formula  space group  system  method  result  measured
C4H8N2S2  C2/c  -  mTASK  calculated direct gap E_g,dir 5.556 eV  -
Sr₃Ca₃HfO₈  C2/m, No. 12  +2% strain applied along the [001] axis  hybrid DFT (HSE06)  calculated direct gap E_g,dir 5.437 eV; strain-induced change in total energy 2.789 meV atom⁻¹; uniaxial stress (+ tensile, − compressive) 2.916 GPa  -
SrAg₂SnS₄  I222, No. 23  -0.8% strain applied along the [010] axis  DFT (r2SCAN)  calculated direct gap E_g,dir 1.186 eV  -
Sr₂SnI₆  R3̄m, No. 166  -  rev-vdW-DF2  calculated direct gap E_g,dir 2.042 eV  -
RbLi₂LaCl₆  R3̄, No. 148  -  DD-RSH-CAM  calculated direct gap E_g,dir 8.973 eV  -
TiGeO4  Cmmm  -  PBEsol0  calculated direct gap E_g,dir 3.415 eV  -
Rb4HfS4  I-42m  at 4 GPa  DFT-LDA  calculated direct gap E_g,dir 2.719 eV  -
ordered Cd₀.₇₅Hg₀.₂₅S  Pmm2, No. 25  -  GW (G0W0 from HSE06)  calculated direct gap E_g,dir 1.824 eV  -
C₃₂H₃₄N₂O₂S₂  P1̄, No. 2  -  HSE06+D3(BJ)  calculated direct gap E_g,dir 1.555 eV  -
Be₂Mg₃SSe₄  I4̄m2, No. 119  -  GW (G0W0 from r2SCAN)  calculated direct gap E_g,dir 4.382 eV  -
ScBiSe₃  P2₁/m, No. 11  -  hybrid DFT (HSE06)  calculated direct gap E_g,dir 1.753 eV; reciprocal of the direction-averaged inverse hole effective mass 0.471 m_0; VRH shear modulus G 15.45 GPa; E_Hill 39.53 GPa; Voigt-Reuss-Hill Poisson ratio ν_VRH 0.279; polycrystalline longitudinal elastic wave velocity v_l 2.981 km/s  -
SiH4  I-43m  -2.4% biaxial strain in the (111) plane  DFT-LDA  calculated direct gap E_g,dir 5.601 eV  -
Cd₂Zn₄S₅Te  P3, No. 143  -  GW (G0W0 from HSE06)  calculated direct gap E_g,dir 3.073 eV  -
Ga₃Al₅P₇As  R3m, No. 160  (0001) biaxial strain, ε = -1.5%  hybrid DFT (HSE06)  calculated direct gap E_g,dir 2.883 eV; strain-induced change in total energy 6.562 meV atom⁻¹; mean in-plane stress (negative in compression) -3.132 GPa  -
Ar  R-3m  at 2 GPa  HLE17  calculated direct gap E_g,dir 11.23 eV  Ar (Fm-3m) at ambient pressure: band gap 14.2 eV (exciton series limit in absorption and reflection)
La₂CAt₂  P3̄m1, No. 164  -  OFR2  calculated direct gap E_g,dir 0.430 eV  -